DFT results

At the DFT-HSE06 level, AlB2-type zirconium diboride (-2.4% [11̄00] uniaxial strain) shows a density of states within about 0.2 eV of the Fermi level of 0.080 states/eV per atom, an energy relative to the unstrained cell of 11.28 meV/atom and a uniaxial stress, positive in tension of -14.99 GPa.

According to DFT-PBEsol, tetragonal YNi₂GeSb in #107 has a density of states within about 0.2 eV of the Fermi level of 0.467 states/eV per atom.

According to rSCAN, cubic Zn-Al compound Zn₃Al in #221 has a density of states within about 0.2 eV of the Fermi level of 0.284 states/eV per atom and a mean Fermi velocity of 14.04 10⁵ m/s.

At the DFT (LDA) level, tetragonal Ta-Co compound Ta₂Co in #140 shows a density of states within about 0.2 eV of the Fermi level of 0.865 states/eV per atom.

According to mBEEF, trigonal Zr₄V₂C₃ (zirconium vanadium carbide) in #157 has a density of states within about 0.2 eV of the Fermi level of 0.980 states/eV per atom.

According to rSCAN, tetragonal Ti-Ag compound Ti₂Ag in #139 (-2% [100] uniaxial strain) has a density of states within about 0.2 eV of the Fermi level of 0.705 states/eV per atom, a mean Fermi velocity of 3.332 10⁵ m/s, an energy relative to the unstrained cell of 2.567 meV/atom and a uniaxial stress, positive in tension of -2.204 GPa.

At the r2SCAN+SOC level, BaPdInGa in R3m shows a density of states within about 0.2 eV of the Fermi level of 0.704 states/eV per atom and a mean Fermi velocity of 4.329 10⁵ m/s.

At the DFT-PBEsol level, trigonal silver indium selenide in #156 shows a density of states within about 0.2 eV of the Fermi level of 0.186 states/eV per atom, a mean Fermi velocity of 2.660 10⁵ m/s, a shear modulus (Hill average) of 9.96 GPa, a Young's modulus (Hill average) of 28.05 GPa, an energy relative to the I-42d structure of 76.37 meV/atom and a Poisson's ratio (Hill average) of 0.408.

At the AM05 level, Ti5Co in Cmmm shows a density of states within about 0.2 eV of the Fermi level of 1.375 states/eV per atom.

At the TPSS level, Sc2Si in P-62m (on the lattice of Ti2Si) shows a density of states within about 0.2 eV of the Fermi level of 1.112 states/eV per atom.

At the r2SCAN+D3(BJ) level, tetragonal Pd₅SnSe₂ (palladium tin selenide) in #139 (+3% biaxial strain parallel to (001), zero out-of-plane strain) shows a density of states within about 0.2 eV of the Fermi level of 0.501 states/eV per atom and a mean in-plane stress, positive in tension of 3.664 GPa.

According to BEEF-vdW, orthorhombic indium(I) selenide in #63 has a density of states within about 0.2 eV of the Fermi level of 0.301 states/eV per atom.

Experiment gives FeGe2 (I4/mcm) an ordered moment of 1.2 μB (for Fe). According to DFT-PBEsol, FeGe2 in I4/mcm has a density of states within about 0.2 eV of the Fermi level of 0.494 states/eV per atom, a spin polarisation near the Fermi level of -25.83 % and a largest spin moment on one atom of 1.181 μB.

At the optB88-vdW level, tetragonal V-Ir-Rh compound VIr₂Rh in #123 (under biaxial strain of -2% in the (110) plane) shows a density of states within about 0.2 eV of the Fermi level of 0.554 states/eV per atom, a mean Fermi velocity of 4.939 10⁵ m/s, an energy relative to the unstrained cell of 24.06 meV/atom and a mean in-plane stress, positive in tension of -14.24 GPa.

According to TM, BaSrNb2O6 in Fm-3m (at 5 GPa) has a density of states within about 0.2 eV of the Fermi level of 0.240 states/eV per atom.

According to HSEsol+SOC, orthorhombic La-In compound La₃In₂ in #71 has a density of states within about 0.2 eV of the Fermi level of 0.615 states/eV per atom.